First-principles data

At the DFT-r2SCAN level, Co₄AgIr (#123) shows a volume of 13 Å³/atom. At the DFT-PBEsol level, Co₃Rh₅ (#123) (with the lattice vectors of Co₃Pd₅) shows a net moment of 0.8 μB/atom. At the DFT (LDA) level, MnCo₂Ga₃ (#123) shows a volume of 12 Å³/atom. At the DFT (LDA) level, Ca2IrGaO6 (C2/m) (remark: doubtful: it includes the strain energy of another functional's geometry) shows an energy of formation of -2.5 eV/atom. At the DFT-PBEsol level, InGa₃BAs₅ (#160) (under 4 GPa pressure) shows a volume of 21 Å³/atom. At the DFT-PBEsol level, CdSnSi₂O₇ (#5) shows a theoretical smallest direct gap of 3.004 eV. According to DFT-HSE06, CsMg2Cd2As3 (Pmmm) has a bulk modulus of 28 GPa. According to DFT-r2SCAN, Sr₃SnS (#221) has a volume of 36 Å³/atom. At the DFT-HSE06 level, Cu₈Al (#139) shows a theoretical band gap of 0.0 eV. According to vdW-DF2, La4FeCuCo2Ge8 (Cm) (at 7.5 GPa) has a density of states within about 0.4 eV of the Fermi level of 0.549 states/eV per atom. According to PBEsol+SOC, SmCo₃B₂ (#191) (under uniaxial strain of -2.4% in the [0001] direction) has a net moment of 0.8 μB/atom. In the lab, unstrained SmCo3B2 (P6/mmm) shows a saturation moment per atom of 0.03 μB (powder, 4.2 K, magnetization in fields to 5 T). According to HISS+SOC, LiLu₂NbO₆ (#14) ((010) in-plane biaxial strain of +1.6%) has a theoretical smallest direct gap of 6.079 eV. According to PET-MAD-S 1.6 (machine-learned potential), HfTiPd₂Ni₂Al₂ (#31) ((001) in-plane biaxial strain of +2%) has a volume of 15 Å³/atom. According to DFT-PBEsol, Pb3Hg2S2Te3 (Cm) (-0.8% uniaxial strain along [010]) has an energy relative to the unstrained cell of 0.252 meV/atom and a uniaxial stress, positive in tension of -0.319 GPa. At the rSCAN level, Ca₂Ir₃Sn (#166) (remark: doubtful: it includes the strain energy of another functional's geometry) shows an energy of formation of -0.5 eV/atom. According to SevenNet-0 (machine-learned potential), SrCaHf₂O₆ (#31) has a bulk modulus of 157 GPa.